1. TiMo2TaSe8 (Pmm2): GFN1-xTB (tight binding) (remark: doubtful: it relaxed to a cell whose proportions differ from the given one's by over 8%) average volume per atom 19.6 Å3/atom
2. AlGa3SbP3 (R3m): DFT-PBE average volume per atom 23.2 Å3/atom
3. Li4CaN2 (I41/amd), ε_biax = +2.4% in the (001) plane: DFT-PBEsol average volume per atom 13.1 Å3/atom
4. TaNb2N3 (P3m1): PET-MAD-S 1.6 (machine-learned potential) average volume per atom 13.0 Å3/atom
5. LiRhAl2 (Fm-3m), ε_biax = +2% in the (001) plane: PET-OMat-S (machine-learned potential) average volume per atom 13.9 Å3/atom; vs experimental value: unstrained LiRhAl2 (Fm-3m): volume 13.35 Å³/atom (diffraction)
6. Mo2GaC MAX phase, ε_biax = +1.5% in the (0001) plane: PET-OMat-S (machine-learned potential) average volume per atom 13.7 Å3/atom
7. ordered Cd0.5Zn0.5Se (P3m1): PET-OMAD-S+D3(BJ) (machine-learned potential) average volume per atom 24.4 Å3/atom
8. Si4Ge3C (P-43m), ε_biax = -1.5% in the (001) plane: r2SCAN+rVV10 average volume per atom 17.5 Å3/atom
9. monoclinic silver carbonate, ε_biax = +1.5% in the (100) plane: PET-OMAD-S+D3(BJ) (machine-learned potential) average volume per atom 11.9 Å3/atom; vs experimental value: unstrained Ag2CO3 (P21/m): volume 12.57 Å³/atom (diffraction)
10. SrPbHf2O6 (Pmm2): DFT-PBEsol average volume per atom 13.9 Å3/atom
11. ordered Zr0.8Ti0.2N (R-3m), ε_biax = +1% in the (0001) plane: PET-OMat-S (machine-learned potential) average volume per atom 11.8 Å3/atom
12. In4Ga2SbAs5 (C2): PBE+D3(BJ) average volume per atom 27.8 Å3/atom
13. HfGeSi4N8 (Pm), uniaxial [010] strain of +0.75%: MACE-MPA-0 (machine-learned potential) average volume per atom 11.9 Å3/atom
14. FeCoNi (Imm2), -2% uniaxial strain along [100]: DFT-PBEsol average volume per atom 10.6 Å3/atom
15. ordered CGe0.5Si0.5 (C2/m): DFT-PBEsol average volume per atom 11.1 Å3/atom
16. Sn2ZrTiO6 (Amm2): SevenNet-0 (machine-learned potential) average volume per atom 14.4 Å3/atom
17. ordered Sn0.5Ge0.5O2 (Pmn21), ε_biax = -2.4% in the (001) plane: rigid-ion Morse (force field) average volume per atom 10.4 Å3/atom
18. SiO2 (Cc), at 6 GPa: Tersoff (force field) average volume per atom 13.9 Å3/atom; vs experimental value: SiO2 (Cc) at ambient pressure: volume 14.74 Å³/atom (diffraction)
19. ScTlS2 (P63/mmc), -1% biaxial strain in the (10-10) plane: DFT (r2SCAN) average volume per atom 22.9 Å3/atom
20. Sr2TiN2F2 (I4/mmm), under 10 GPa pressure: DFT-PBEsol average volume per atom 13.5 Å3/atom
21. NaNbO3 (sodium niobate) (R3m), ε_biax = -1.5% in the (0001) plane: SevenNet-0 (machine-learned potential) average volume per atom 12.9 Å3/atom; vs experimental value: unstrained NaNbO3 (Pbcm): volume 11.92 Å³/atom (diffraction)
22. In2GaAlN4 (P3m1), ε_biax = +0.5% in the (11-20) plane: DFT-PBE average volume per atom 13.7 Å3/atom
23. BaFe2P2O8 (P-1), +0.8% uniaxial strain along [010]: DFT-PBE (remark: doubtful: the cell's symmetry or starting geometry may have kept it from a lower structure) average volume per atom 12.8 Å3/atom
24. InGaZnO4 (IGZO) (R3m), uniaxial [0001] strain of -3%: CHGNet 0.3.0 (machine-learned potential) average volume per atom 12.1 Å3/atom
25. ordered Sc0.75Al0.25N (Cmmm), ε_biax = -1.6% in the (001) plane: DFT-PBEsol average volume per atom 10.3 Å3/atom
26. ordered Hf0.25Ti0.75Si (P21/m), ε_biax = +1.5% in the (001) plane: MACE-MPA-0 (machine-learned potential) average volume per atom 15.7 Å3/atom
27. In3PAsSb (Cm), -3.6% biaxial strain in the (001) plane: DFT-PBEsol average volume per atom 28.7 Å3/atom
28. ordered WSe0.5Te1.5 (P3m1): SevenNet-l3i5+D3(BJ) (machine-learned potential) average volume per atom 23.2 Å3/atom
29. TiTaSi2 (P4/mmm): DFT (r2SCAN) average volume per atom 16.7 Å3/atom
30. TiMo2Co2Si3 (Cmcm): DFT-PBEsol average volume per atom 12.9 Å3/atom
31. TiPbCSn (P3m1): DFT-PBE average volume per atom 21.4 Å3/atom
32. Nb2WMo2 (I4/mmm), -3% uniaxial strain along [100]: PET-OMat-S (machine-learned potential) average volume per atom 16.6 Å3/atom